First-principles data

| Crystal | Symmetry | Method | Formation energy [eV/atom] | measured |
|---|---|---|---|---|
| ZnLi2Ge | F-43m | GGA-PBE | -0.3 | - |
| KClO4 | Pnma | PBE0 | -0.6 | formation enthalpy = -433.5 kJ/mol (orthorhombic, 298 K) |
| vacancy-ordered double perovskite Rb2TeBr6 | - | vdW-DF3-opt2 | -1.1 | - |
| CrB-type PdZr | - | vdW-DF-cx | -0.7 | PdZr (Cm): formation enthalpy = -122.6 kJ/mol (high-temperature mixing calorimetry at 1400 K) |
| Ni2MnIn | Fm-3m | vdW-DF2 | 0.0 | formation enthalpy = -97.99 kJ/mol (298 K, direct reaction calorimetry) |
| NbCuCs2Se4 | Fddd | revTPSS | -1.0 | - |
| PdMn | Pm-3m | HSEsol | -0.7 | - |
| orthorhombic RhLaO3 | - | LDA | -2.5 | - |